Calculated properties

[PBE] Ga2AlSbAs2 [Pm, no. 6]: shear modulus (Hill average) = 35.15 GPa, Young's modulus (Hill average) = 87.02 GPa, Poisson's ratio (Hill average) = 0.238, Vickers hardness (empirical estimate) = 5.308 GPa, longitudinal speed of sound in a polycrystal = 4.651 km/s, transverse speed of sound in a polycrystal = 2.728 km/s
[PBE] Si [C2/m, no. 12]: shear modulus (Hill average) = 53.66 GPa, Young's modulus (Hill average) = 131.8 GPa, Poisson's ratio (Hill average) = 0.228, Vickers hardness (empirical estimate) = 8.103 GPa, longitudinal speed of sound in a polycrystal = 8.343 km/s [lab value: Si (Fd-3m): shear modulus 65 GPa, Young's modulus 163 GPa (single crystal, listed for {111} crack plane), longitudinal speed of sound 8.43 km/s (approximate, anisotropic); Si (cubic, Fd-3m): Knoop hardness 1150 kgf/mm², or 11.28 GPa (298 K); Si (diamond, Fd-3m): Poisson's ratio 0.27 (single crystal, 300 K)]
[PET-OMAD-S (machine-learned potential)] Y2Sc2AlN5 [C2/m, no. 12]: shear modulus (Hill average) = 121.3 GPa, Young's modulus (Hill average) = 295.9 GPa, Poisson's ratio (Hill average) = 0.220, longitudinal speed of sound in a polycrystal = 8.165 km/s, transverse speed of sound in a polycrystal = 4.894 km/s, elastic Debye temperature = 704.9 K
[EAM (force field)] AgCuAl [P3m1, no. 156]: shear modulus (Hill average) = 37.21 GPa, Young's modulus (Hill average) = 101.2 GPa, elastic constant C11 = 180.6 GPa, elastic constant C12 = 95.31 GPa, elastic constant C13 = 84.26 GPa, elastic constant C33 = 192.5 GPa
[PET-MAD-S 1.6 (machine-learned potential)] Sc2InN3 [Immm, no. 71]: shear modulus (Hill average) = 127.4 GPa, Young's modulus (Hill average) = 313.8 GPa
[GFN1-xTB (tight binding)] GaAs [P63/mmc, no. 194]: shear modulus (Hill average) = 15.96 GPa, Young's modulus (Hill average) = 44.27 GPa, energy relative to the zinc blende structure = 256.6 meV/atom, Poisson's ratio (Hill average) = 0.387, longitudinal speed of sound in a polycrystal = 3.777 km/s, transverse speed of sound in a polycrystal = 1.622 km/s [lab value: GaAs (F-43m): Young's modulus 117 GPa, Poisson's ratio 0.244 (isotropic average of measured elastic constants), longitudinal speed of sound 5.2 km/s (293 K), transverse speed of sound 3.35 km/s (300 K); GaAs (zincblende, F-43m): shear modulus 48.8 GPa (isotropic polycrystal average)]
[PET-MAD-S 1.6 (machine-learned potential)] MgPbS2 [P4/mmm, no. 123]: shear modulus (Hill average) = 34.09 GPa, Young's modulus (Hill average) = 87.02 GPa, elastic constant C11 = 107.5 GPa, elastic constant C12 = 58.17 GPa, elastic constant C13 = 29.18 GPa, elastic constant C33 = 135.5 GPa
[MACE-MPA-0 (machine-learned potential)] Sn4ZrGe5 [R3m, no. 160]: shear modulus (Hill average) = 8.65 GPa, Young's modulus (Hill average) = 24.50 GPa, elastic constant C11 = 64.92 GPa, elastic constant C12 = 36.65 GPa, elastic constant C13 = 37.98 GPa, elastic constant C33 = 85.86 GPa